Computed values

* ordered Hf0.5Zr0.5SnS4 (space group C2/m): DFT-r2SCAN electron effective mass m* 0.25 m0
* NaAgMnTe2 (space group Cm), at 0.5 GPa: DFT-r2SCAN longest Mn–X distance (X = first-shell neighbor) 3.149 angstrom, change in cell volume -1.734 %
* Sn2CdBr6 (space group P-31m): rev-vdW-DF2 E_f -1.03 eV atom⁻¹
* Ca2TiS2Se2 (space group I4/mmm), lattice parameters set to Ca2HfS2Se2 values: r2SCAN+rVV10 density of states N(E) averaged over approximately E_F ± 0.2 eV 0.154 states/eV per atom
* Sn2Mn3S3Se2 (space group R3m): PET-OMat-S (machine-learned potential) atomic volume 27.7 Å^3/atom
* ordered InP0.5As0.5 (space group P-4m2): DFT (LDA) G_VRH 30.99 GPa, modulus of elasticity (Hill average) 80.33 GPa, structural energy difference relative to the P3m1 form -7.63 meV/atom, Hill-averaged Poisson ratio 0.296, empirical Vickers hardness estimate 4.679 GPa, v_L (polycrystal) 4.457 km/s
* Ta5Cr2 (space group R-3m), -1.5% biaxial strain in the (0001) plane: DFT-r2SCAN density of states N(E) averaged over approximately E_F ± 0.2 eV 1.063 states/eV per atom, strain energy per atom 7.646 meV/atom, mean in-plane stress σ_∥ (positive = tensile) -4.728 GPa
* Hf2PtS2Se4 (space group Cm), uniaxially strained by -1% along [001]: evGW0@r2SCAN computed minimum direct band gap 1.826 eV
* In3AlO6 (space group Cmc21): MACE-MPA-0 (machine-learned potential) bulk modulus K 140 GPa
* C6H8O4 (space group P1), P = 1 GPa: r2SCAN+D3(BJ) (remark: doubtful) a-axis lattice constant 4.288 angstrom, b-axis length 4.482 angstrom, change in cell volume -5.334 %; vs experiment: C6H8O4 (P1): a = 4.558, b = 4.747, c = 8.15 Å (293 K, X-ray diffraction, on the paper's own axes)
* C7H10N2O2 (space group P-1), P = 4 GPa: r2SCAN+D3(BJ) lowest Γ-point phonon frequency excluding acoustic modes (imaginary reported as negative) 94.80 1/cm
* Cd5ZnS2Te4 (space group Cm), -1.5% (001) biaxial strain: BEEF-vdW computed minimum direct band gap 0.548 eV
* InLu5N6 (space group C2/m), lattice parameters set to LaLu5N6 values: DFT-r2SCAN computed minimum direct band gap 1.843 eV
* TlIn4I5 (space group R-3m): PBEsol0 computed band-gap energy 2.20 eV
* ordered ReS0.4Se0.8Te0.8 (space group P3m1): DFT-HSE06 computed band-gap energy 0.00 eV
* SrTeWO6 (space group P3), lattice parameters set to BaTeWO6 values: PET-OMat-S (machine-learned potential) c44 12.46 GPa, Hill-averaged Poisson ratio 0.265, v_L (polycrystal) 3.479 km/s, transverse elastic wave velocity in the polycrystal 1.968 km/s, elastic-constant Debye temperature T_D 252.6 K